How well do first-principles methods describe bixbyite Tm2O3?

Bulk modulus
- calculated, r2SCAN meta-GGA: 166 GPa
- lab: 149 GPa (cubic C-type, powder, high-pressure XRD)
- lab: 130 GPa (293 K)

Highest zone-center phonon (calculated without LO-TO splitting)
- calculated, r2SCAN meta-GGA: 615 cm⁻¹
- lab: 604 cm⁻¹ (powder, Raman)

Lattice thermal conductivity at 300 K
- calculated, r2SCAN meta-GGA: 14 W/(m K)
- lab: 9.64 W/(m K) (thermal conductivity, 300 K)

Young's modulus
- calculated, r2SCAN meta-GGA: 196 GPa
- lab: 185 GPa (polycrystal, compiled measured moduli)

Mean speed of sound
- calculated, r2SCAN meta-GGA: 3.2 km/s
- lab: 3.03 km/s (polycrystal, 96% dense)

Longitudinal speed of sound
- calculated, r2SCAN meta-GGA: 5.39 km/s
- lab: 5.008 km/s (Mn2O3 type, polycrystal, 293 K, 96% dense, resonance)

Transverse speed of sound
- calculated, r2SCAN meta-GGA: 2.86 km/s
- lab: 2.715 km/s (Mn2O3 type, polycrystal, 293 K, 96% dense, resonance)

Static dielectric constant
- calculated, r2SCAN meta-GGA: 12.2
- lab: 12.6 (cubic, bulk value)

Formation energy
- calculated, HSE06 hybrid DFT: -3.803 eV/atom
- calculated, r2SCAN meta-GGA: -4.013 eV/atom
- lab: -451.8 kcal/mol, or -3.918 eV/atom (formation enthalpy, 298 K, combustion calorimetry)
- lab: -1888.7 kJ/mol, or -3.915 eV/atom (formation enthalpy, cubic, 298 K)
- lab: -451 kcal/mol, or -3.91 eV/atom (formation enthalpy)
- lab: -1899.9 kJ/mol, or -3.9382 eV/atom (formation enthalpy, 298 K)

Density
- calculated, r2SCAN meta-GGA: 9.15 g/cm³
- calculated, HSE06 hybrid DFT: 9.14 g/cm³
- lab: 8.9 g/cm³
- lab: 8.77 g/cm³ (cubic)
- lab: 8.83 g/cm³ (cubic, theoretical density)